Computed values

When In1 Na1 Po2 [R-3m] is calculated with r2SCAN, the bulk modulus is 28 GPa.

When La3Co4Ni11 intermetallic [Cmmm] is calculated with r2SCAN, the bulk modulus is 137 GPa.

When S4 Si1 Te1 [C222_1] is calculated with r²SCAN+rVV10, the net magnetic moment is 0.0 μB/atom.

When a (110)-oriented surface of zinc-blende CdS is calculated with r2SCAN, the ionization energy is 6.2 eV. As measured, CdS (phase not stated) has an ionisation energy of 6.7 eV (single crystal, (110) face, 1x1 surface).

When the sodium magnesium tungsten oxide Na12Mg2W3O17 [P-1] is calculated with r²SCAN+rVV10, the volume is 11 Å³/atom.

When the calcium scandium oxide CaSc2O4 [C2/m] is calculated with r2SCAN, the net magnetic moment is 0.0 μB/atom.

We ran r²SCAN+DMFT at 600 K with U = 5.9 eV and a fixed double counting on the chromium boride CrB2 [R-3m] (u: 5.9, double counting: fixed, bands: r2scan, kelvin: 600) and found that its magnetic ions' share of the states at the poorer edge of the gap by DMFT, taken as 0 if there is no gap or a wide band sets it is 0.00 %.

We ran r²SCAN+U on the copper nickel oxide CuNi2O4 [C2/c] and found that its lead of the best altermagnetic order over the best other is -0.4 meV per magnetic atom.

We ran r²SCAN+rVV10 on the thallium lead bismuth oxide TlPb2BiO4 [Pmn2_1] and found that its bulk modulus is 27 GPa.

When the potassium copper antimonide K3CuSb2 [P2_1/c] is calculated with HSE06, the calculated band gap is 1.2 eV.

We ran r2SCAN on α-AlF3 and found that its bulk modulus is 47 GPa. As measured, it has a bulk modulus of 53.06 GPa (powder, 295 K, diamond-anvil X-ray diffraction).

When the barium platinum oxide BaPt3O4 [Pm-3n] is calculated with r2SCAN, the bulk modulus is 184 GPa.